Computed values

Task: estimate the PBE+D3(BJ) result for ordered Sn0.5Ge0.5S1.75Se0.25 (P3m1, no. 156) (2 GPa) (remark: doubtful: the gap is so narrow that the bands may be crossed or inverted).
Answer: calculated smallest direct gap 0.766 eV

When unstrained TiO2 (anatase, I41/amd) is measured, the smallest direct gap is 3.5 eV.
Q: What does HSE06 give for titanium dioxide (TiO2) (P6_222, no. 180) (-4.5% equibiaxial strain in (11-20))?
A: The calculated smallest direct gap is 5.314 eV.

Q: What does HSE06@PBE give for AlYO3 (P3m1, no. 156) (-1% equibiaxial strain in (0001))?
A: The calculated smallest direct gap is 4.939 eV.

Task: estimate the GLLB-SC result for AlBN2 (Amm2, no. 38).
Answer: calculated smallest direct gap 4.786 eV

Measurements on unstrained NaNbO3 (Pbcm) find a smallest direct gap of 4.45 eV (295 K, spectroscopic ellipsometry).
Task: estimate the PBE result for rhombohedral sodium niobate (R3c, no. 161) (+1.5% strain applied along the [0001] axis).
Answer: calculated smallest direct gap 2.929 eV

Task: estimate the PBE result for Na5LiS6 (Amm2, no. 38) (+2.4% equibiaxial strain in (010)).
Answer: calculated smallest direct gap 1.573 eV

Task: estimate the B3PW91 result for ordered In0.5Ga0.5P0.5Sb0.5 (Pmm2, no. 25) (+1% equibiaxial strain in (001)) (remark: doubtful: the run may have ended in a false, metastable or unconverged electronic or spin state).
Answer: calculated smallest direct gap 0.273 eV

Task: estimate the PW91 result for NaO4I (I4_1/a, no. 88).
Answer: calculated smallest direct gap 1.445 eV

Task: estimate the HSE06@PBE result for ordered In0.25Ga0.75Se0.75S0.25 (P3m1, no. 156) (-2.4% equibiaxial strain in (0001)).
Answer: calculated smallest direct gap 1.995 eV

Task: estimate the PBE0 result for Pb3SnS4 (P4/mmm, no. 123).
Answer: calculated smallest direct gap 0.476 eV

Q: What does LDA give for zincblende Si0.5Ge0.5 (F-43m, no. 216)?
A: The calculated smallest direct gap is 1.709 eV.

Task: estimate the HSE06 result for Ba2ZrTiO6 (Fm-3m) (-0.8% biaxial strain in the (110) plane).
Answer: calculated smallest direct gap 3.901 eV

Measurements on HfO2 (monoclinic, P21/c) find a smallest direct gap of 5.61 eV (powder, 300 K, diffuse reflectance).
Q: What does TASK give for anatase HfO2 (I41/amd)?
A: The calculated smallest direct gap is 6.170 eV.

Q: What does vdW-DF-cx give for La2PbHfO6 (R-3) (at 8 GPa)?
A: The calculated smallest direct gap is 2.373 eV.

Q: What does TPSS give for ordered PbSe0.25Te0.75 (R3m, no. 160)?
A: The calculated smallest direct gap is 1.015 eV.

Q: What does HSE06@PBE give for Hf3Se2S4 (P-1, no. 2)?
A: The calculated smallest direct gap is 2.277 eV.

In the lab, MgZnO2 (alloy, P63mc) shows a band gap of 4.5 eV (film).
Task: estimate the GW (G₀W₀@PBE) result for MgZnO2 (P4/mmm) (-1.5% biaxial strain in the (001) plane).
Answer: calculated smallest direct gap 4.557 eV

Task: estimate the HSE06@PBE result for Na2SeO (P-6m2, no. 187) (10 GPa).
Answer: calculated smallest direct gap 1.207 eV

Task: estimate the SCAN result for KAsO2 (Pbcm) (+1% biaxial strain in the (100) plane).
Answer: calculated smallest direct gap 4.151 eV

Task: estimate the PBE+D3(BJ) result for ordered HfS1.75Se0.25 (P3m1, no. 156) (-2.25% equibiaxial strain in (0001)).
Answer: calculated smallest direct gap 0.659 eV

Task: estimate the PBE result for Au3Na5O4 (I4/mmm, no. 139).
Answer: calculated smallest direct gap 0.263 eV

Q: What does HSE06@PBE give for Rb2TeCl3Br3 (R3m) (+4.5% uniaxial strain along [11-20])?
A: The calculated smallest direct gap is 3.143 eV.

Task: estimate the HSE06@PBE result for Ga5AlP4As2 (Cm, no. 8) (-1.5% equibiaxial strain in (100)).
Answer: calculated smallest direct gap 2.166 eV

Task: estimate the B3LYP result for SnCSi6 (P-42m, no. 111) (+1.5% strain applied along the [001] axis) (remark: doubtful: the k-points may have missed a band edge, or a crossing of bands).
Answer: calculated smallest direct gap 0.789 eV

Task: estimate the HSE06@PBE result for ordered Ba0.5Sr0.5ZrO3 (P4/mmm, no. 123) (-1% equibiaxial strain in (001)).
Answer: calculated smallest direct gap 5.413 eV

Task: estimate the PBE0@PBE result for ilmenite-type potassium metaantimonate (lattice parameters set to AgSbO3 values).
Answer: calculated smallest direct gap 5.577 eV

Task: estimate the vdW-DF-cx result for Y3TaO7 (Cmmm) (on the lattice of La3TaO7).
Answer: calculated smallest direct gap 3.397 eV

Experimentally, SiO2 (P42/mnm) has an optical gap of 8.75 eV (single crystal, 290 K, optical absorption threshold).
Task: estimate the PBE+D3 result for low cristobalite (silica).
Answer: calculated smallest direct gap 5.661 eV

Q: What does TASK give for ordered W0.5Mo0.5Te2 (P-6m2, no. 187)?
A: The calculated smallest direct gap is 1.000 eV.

Q: What does PBE give for ordered Al0.25Sc0.5In0.25N (I4/mmm, no. 139)?
A: The calculated smallest direct gap is 0.920 eV.

Task: estimate the vdW-DF2 result for Sr2BiTaO6 (Pmm2, no. 25) (2 GPa).
Answer: calculated smallest direct gap 2.260 eV

Task: estimate the WC result for Cs2YAgF6 (Fm-3m, no. 225) (+1.5% equibiaxial strain in (110)).
Answer: calculated smallest direct gap 3.501 eV